First-principles data

Sc3BN (R-3m)
functional: DFT (PBEsol)
formation enthalpy: -1.10 eV per atom

SbAsO3 (P21/c)
functional: r²SCAN+rVV10
formation enthalpy: -1.35 eV per atom

YNbO4 (#13)
functional: DFT (r2SCAN)
formation enthalpy: -3.46 eV per atom

HfO(SeO3) (#62)
functional: r²SCAN+D4
formation enthalpy: -2.33 eV per atom

CdGa2SnP4 (I-42m)
functional: r²SCAN+rVV10
formation enthalpy: -0.31 eV per atom

NbV3O4(PO4)4 (Pm)
functional: r²SCAN+U
formation enthalpy: -2.48 eV per atom

MgI2 (#136)
functional: hybrid DFT (HSE06)
formation enthalpy: -1.13 eV per atom
expt.: MgI2 (P-3m1): formation enthalpy -364.1 kJ/mol (quoted from a thermochemical compilation)

Chevrel-phase ThMo6S8
functional: DFT (r2SCAN)
formation enthalpy: -1.10 eV per atom

TaAsP (#12)
functional: DFT (r2SCAN)
formation enthalpy: -0.63 eV per atom

PtGe2S2 (R-3)
functional: r²SCAN+rVV10
formation enthalpy: -0.45 eV per atom

AuHgCd (I4mm)
functional: r²SCAN+rVV10
formation enthalpy: -0.07 eV per atom

Cs2MgTe2 (#72)
functional: r²SCAN+rVV10
formation enthalpy: -1.29 eV per atom

Nb17V6Tc8O16 (#139)
functional: DFT (r2SCAN)
formation enthalpy: -1.63 eV per atom

K2Ge2O3 (#199)
functional: r²SCAN+rVV10
formation enthalpy: -1.64 eV per atom

Sr3Ir2O8 (#11)
functional: DFT (r2SCAN)
formation enthalpy: -1.91 eV per atom

Ta3B8 (#69)
functional: DFT (r2SCAN)
formation enthalpy: -0.62 eV per atom